Within HSE06 hybrid DFT, Ba2 Bi1 O6 Sb1 in Cm, No. 8 (2/2 superlattice) is found to have a calculated energy gap of 1.3 eV.
Within HSE12s, As1 Bi1 Rb2 Sn2 in P3m1, No. 156 is found to have a calculated energy gap of 0.4 eV.
Within HSE12s, Ag1 Sb1 Se1 in Pnma, No. 62 is found to have a calculated energy gap of 0.7 eV.
A free-standing 2D crystal of Ga1 In1 S1 Se2 was studied in sX-LDA, where its calculated energy gap equals 1.1 eV.
Within DFT-LDA, Pb3 Se2 Sn1 Te2 in Cm, No. 8 is found to have a calculated energy gap of 0.5 eV.
Ir5 Mn2 Rh5 in Pmma, No. 51 (2/2 superlattice) was studied in r2SCAN meta-GGA, where its calculated energy gap equals 0.0 eV.
Within HSE06 hybrid DFT, Ag1 Cs1 Cu1 Rb1 Te2 in P6̄m2, No. 187 (2/2 superlattice) is found to have a calculated energy gap of 1.3 eV.
Within DFT (PBEsol), Nb1 Pd1 in P4/nmm, No. 129 is found to have a calculated energy gap of 0.0 eV.
Al2SeSCl2 in Pm was studied in GW (G₀W₀@HSE06), where its calculated energy gap equals 5.8 eV.
monoclinic cobalt monogermanide was studied in HSE06 hybrid DFT, where its calculated energy gap equals 0.0 eV. In experiments on CoGe (P213), the band gap is 0 eV (metallic, no gap).
Al1 In1 Se3 in R3m, No. 160 was studied in M06, where its calculated energy gap equals 2.5 eV.
Ga2 Pt2 Rh1 in Cmmm, No. 65 was studied in r2SCAN meta-GGA, where its calculated energy gap equals 0.0 eV.